| Formula | Space group | Case | Theory | Remark | Result | lab value |
|---|---|---|---|---|---|---|
| BeMnO2 | I-42d, tetragonal | - | mBJ | not the ground state; doubtful | harmonic mean of the directional hole effective masses 3.363 m0 | - |
| BaPbAs | P21/m | - | AM05 | doubtful: it includes the strain energy of another functional's geometry | ΔH_f -0.65 eV/atom | - |
| LaRuC2 | P4_1, tetragonal | - | vdW-DF | doubtful: it includes the strain energy of another functional's geometry | ΔH_f -0.27 eV/atom | - |
| MgCd2Zn4Te7 | R3m, rhombohedral | biaxial ε_∥ = +1.5%, (0001) plane | HSE06 | - | calculated VBM–CBM gap 1.74 eV | - |
| RbKNaBi | P6_3mc, hexagonal | - | PBEsol | - | elastic stiffness constant C44 6.92 GPa; ν_H 0.243; longitudinal sound velocity v_l (polycrystalline) 2.544 km s⁻¹; polycrystalline transverse sound velocity 1.482 km s⁻¹; θ_D^el 142.3 K | - |
| Ti2Pt3 | Immm, orthorhombic | - | PET-MAD-S 1.6 (machine-learned potential) | - | K_0 184 GPa | - |
| CSe2 | P4_2/mnm, tetragonal | pressurized to 3 GPa | r²SCAN+D3(BJ) | doubtful | lattice parameter a 5.045 Å; lattice parameter c 5.654 Å; ΔV/V_0 -22.60 % | - |
| C4H4N2O3 | P-1, triclinic | pressurized to 6 GPa | rVV10 | - | electron effective mass 1.71 m0 | - |
| Ge2SeTe | Cm, monoclinic | - | r²SCAN-L | - | electron effective mass 0.31 m0 | - |
| La2O3 | Pnma, orthorhombic | biaxial ε_∥ = +0.5%, (100) plane | r2SCAN | - | lattice parameter a 6.270 Å; b 3.614 Å; lattice parameter c 14.02 Å; density 6.815 g/cm³; average nearest-neighbor distance ⟨d_NN⟩ 2.414 Å; distance from oxygen to the closest atom in its first coordination shell 2.362 Å | unstrained La2O3 (hexagonal, P-3m1): density 6.51 g/cm³ (X-ray) |
| FeMnO3 | P21/m | at 12 GPa | HSE06 | doubtful: the k-points may have missed a band edge, or a crossing of bands | calculated VBM–CBM gap 0.83 eV | - |
| Ti4O4TeS3 | I4mm, tetragonal | - | HSE06+D3(BJ) | - | calculated VBM–CBM gap 1.02 eV | - |
| SbGaO3 | Pm-3m, cubic | - | MACE-MPA-0 (machine-learned potential) | - | K_0 182 GPa | - |
| MgB2GeO6 | R-3, rhombohedral | - | MACE-MPA-0 (machine-learned potential) | without LO-TO splitting | highest optical phonon frequency at Γ 1203 cm-1 | - |
| Rb3NaAu2As2 | Pm, monoclinic | - | PBEsol | - | cell volume per atom 30.0 Å3/atom | - |
| LaHgSbS | R-3m | -1.2% biaxial strain in the (0001) plane | PET-OMat-S+D3(BJ) (machine-learned potential) | - | cell volume per atom 27.7 Å3/atom | - |
| Pb2ZnHgTe4 | P2/m, monoclinic | pressurized to 1.5 GPa | GAM | - | calculated VBM–CBM gap 0.00 eV | - |
| Ir8Te5S7 | P1, triclinic | - | PBE0-1/3 | - | calculated direct gap E_g,dir 1.697 eV; median photon energy hν for optical transitions 4.609 eV | - |
| Ba3In2O6 | I4/mmm, tetragonal | - | HSE06 | - | calculated VBM–CBM gap 2.10 eV | band gap 2.8 eV (tetragonal, powder) |
| BaAg2GeSSe3 | Cm, monoclinic | - | r²SCAN-L | - | calculated direct gap E_g,dir 0.889 eV | - |
| Hf2Te3SeCl4 | Cm, monoclinic | - | HSE06+D3 | - | density 5.678 g/cm³; average nearest-neighbor distance ⟨d_NN⟩ 2.548 Å; lattice parameter a 6.522 Å; b 12.50 Å; lattice parameter c 7.466 Å; β (conventional cell) 112.6 ° | - |
| Cd4ZnO5 | R3m | at 8 GPa | r2SCAN | - | onset of the high-absorption region (α ≥ 10/μm) 1.871 eV; reflectance (589 nm) 13.56 %; 589 nm refractive index 1.996; 589 nm extinction coefficient 0.509; 193 nm refractive index 1.856; 193 nm extinction coefficient 0.558 | - |
| AlPO4 | P6_422, hexagonal | - | PBEsol | - | cell volume per atom 14.4 Å3/atom | AlPO4 (P3121): volume 12.89 Å³/atom (diffraction) |
| Hf3Co2Ag3 | P-62m, hexagonal | - | PBEsol | - | D(E) averaged from about 0.2 eV below to about 0.2 eV above E_F 0.663 states/eV per atom | - |